Computed values

Within HSE06 hybrid DFT, RbYbSe2 (R-3m) (-0.5% biaxial strain in the (0001) plane) (remark: doubtful: two programs disagree under PBEsol) is found to have a length of lattice vector a of 4.129 angstrom, a c lattice constant of 23.88 angstrom, a mean nearest-neighbour distance of 2.980 angstrom, a distance from selenium to the closest atom in its first coordination shell of 2.835 angstrom, a distance from selenium to the furthest atom in its first coordination sphere of 2.835 angstrom and a lattice strain Δd/d_0 of the (0001) planes of 0.297 %. In experiments on unstrained RbYbSe2 (R-3m), a = 4.137, c = 23.643 Å (single crystal, 200 K, single-crystal X-ray diffraction).
Ni3Cu5 (#99) (+2% [110] uniaxial strain, lateral dimensions fixed) was studied in DFT (PBEsol), where its density of states within about 0.2 eV of the Fermi energy equals 0.970 states/eV per atom, its energy relative to the unstrained structure equals 3.547 meV/atom and its uniaxial stress (tension positive) equals 5.537 GPa.
Within DFT (PBEsol), Cr5Al2C3 (#166) is found to have a calculated VBM–CBM gap of 0.00 eV.
Within MACE-MPA-0 (machine-learned potential), ScU3Cu8Si8 (#107) (+4.5% biaxial strain in (001), no Poisson relaxation) is found to have an energy relative to the unstrained structure of 46.76 meV/atom and a ⟨σ_∥⟩ (tension positive) of 9.546 GPa.
Within DFT (PBEsol), CdHfF6 (#148) is found to have an atomic volume of 18.4 Å3/atom.
NdSb2O4Cl (#123) was studied in sX-LDA, where its magnetic moment per atom equals 0.38 Bohr magnetons per atom.
LaNiO3 (#167) (uniaxial strain ε = -1.2% along [1-100]) was studied in r2SCAN meta-GGA (remark: doubtful: the cells may differ in a second way, such as a distortion that only some of them made, so their differences needn't come from the stated change), where its length of lattice vector a equals 5.371 angstrom, its c lattice constant equals 13.28 angstrom, its crystal density equals 7.346 g/cm^3, its mean nearest-neighbour distance equals 2.031 angstrom, its distance from nickel to the closest atom in its first coordination shell equals 1.920 angstrom and its distance from nickel to the furthest atom in its first coordination sphere equals 1.927 angstrom. Experiment gives unstrained LaNiO3 (R-3c) a = 5.452, c = 13.157 Å (295 K, X-ray powder diffraction). Experiment gives unstrained LaNiO3 (rhombohedral, R-3c) a density of 7.219 g/cm³.
Within HSE06 hybrid DFT, MgNi2Ga (#221) (remark: doubtful: it includes the strain energy of another functional's geometry) is found to have an energy relative to the Fm-3m ordering of 4.612 meV/atom.